First-principles data

Compound; Space group; Case; Method; Calculated band gap [eV]; experiment
Ag2Al7; No. 162; -; HISS; 0.0; -
MgGeSe3; No. 148; -; HSE; 0.6; -
Al3N2As; No. 8; -; r²SCAN+SOC; 0.0; -
NaAgS; No. 187; -; HSE; 0.7; -
YMn2O6; P-31m; -; PBEsol+SOC; 0.0; -
In2GaAlP4; No. 25; constrained to the In2GaAlAs4 lattice; evGW0@r²SCAN; 1.4; unstrained Al0.25Ga0.25In0.5P (alloy, F-43m): band gap = 2.25 eV (disordered alloy, at direct-indirect crossover composition)
Mg3ZnSe2Te2; No. 160; -; LDA (VWN); 1.1; -
Sr2AlO3H; I4mm; -; r²SCAN+rVV10; 4.2; -
Ag6InSb; P-6m2; -; MS2; 0.0; -
K2GaCl5; No. 107; -; DD-RSH-CAM; 7.4; -
Ga2Al2As3Sb; No. 5; -; rev-vdW-DF2; 0.6; -
GaAl3N4; R3m; at 4 GPa; N12-SX; 4.1; Al0.75Ga0.25N (alloy, wurtzite, P63mc): band gap = 5.25 eV (film, 300 K, deep-UV photoluminescence)
Mo2PtB2; No. 71; constrained to the Mo2CoB2 lattice; HSE; 0.0; -
wulfenite (PbMoO4); I41/a; at 12 GPa; B3LYP; 3.6; -
Sc5Al3N8; No. 71; -; r²SCAN; 0.9; -
CaMg2Sb2; No. 164; under biaxial strain of +3% in the (0001) plane; GW (G0W0@PBE); 1.1; -
Ti3MoIn2; P4/mmm; -; HISS; 0.0; -
NbTaGe; No. 69; -; GGA-PBEsol; 0.0; -
Pt5Zn; Cmmm; -; HSE; 0.0; -
LiLuRuH6; No. 216; -; r²SCAN+D3(BJ)-ATM; 3.1; -
SC16 GaAs; -; -; r²SCAN50; 2.1; GaAs (phase not stated): band gap = 1.42 eV (crystalline material)
LaPbO2Br; I4mm; +1% biaxial strain in the (001) plane; GGA-PBEsol; 2.7; -
Mg2Zn2S3Se; No. 6; -; HISS+SOC; 3.8; -
MoV2N; C2/m; -; HISS; 0.0; -
MoRu; No. 59; -; HSE; 0.0; Mo0.5Ru0.5 (alloy): band gap = 0 eV (a metal, no gap)
AsSb3Se4Te2; No. 6; -; r²SCAN+D3(BJ); 0.3; -
Cd2Al2O5; No. 46; -; AM05; 1.0; -
GaAl2P3; No. 71; constrained to the GaAl2As3 lattice; r²SCAN; 0.0; -
MgRhN; No. 131; -; HSE; 0.0; -
Zr2Sb; No. 139; -; HSE03; 0.0; -
SnGeO4; No. 119; -; GW (G0W0@r²SCAN); 3.5; -
ilmenite-type CaSnO3; -; under biaxial strain of +2% in the (0001) plane; HSE; 4.5; unstrained CaSnO3 (R-3): band gap = 4.4 eV (powder, optical absorption)